Simulation summary

| formula | space group | case | experimental value | functional | remark | calculated bandgap [eV] |
|---|---|---|---|---|---|---|
| CdHgSe2 | P-4m2 | - | - | B1WC | doubtful: the run may have ended in a false, metastable or unconverged electronic or spin state | 0.30 |
| Hg2Mg4SeTe5 | P3m1 | +1.6% uniaxial strain along [11-20], other dimensions held | - | GW (G₀W₀@r²SCAN) | - | 0.74 |
| InPSSe3 | P1 | - | - | r²SCAN | - | 2.07 |
| CdSn2I4Br2 | C2/m | - | - | DSH | - | 3.26 |
| Mg5STe4 | I-4 | - | - | HSE06 | - | 3.25 |
| ScPtZn | P-62m | - | - | r²SCAN+SOC | - | 0.00 |
| CsIrS2 | R3m | - | - | HSE06 | - | 2.36 |
| TiZnIn2 | P4/mmm | - | - | HSE06 | - | 0.00 |
| AcLuTe3 | Cmcm | - | - | r²SCAN | - | 0.51 |
| ScAlB2N4 | Pm | - | - | MS-PBEl | - | 2.56 |
| CaAl2Si2-type BaCd2As2 | - | under an applied pressure of 0.5 GPa | BaCd2As2 (P-3m1) at ambient pressure: band gap 0.73 eV (powder, photoluminescence) | LDA | - | 0.26 |
| NbRu2Ga | Fm-3m | in the VRu2Ga lattice | - | HSE06 | - | 0.00 |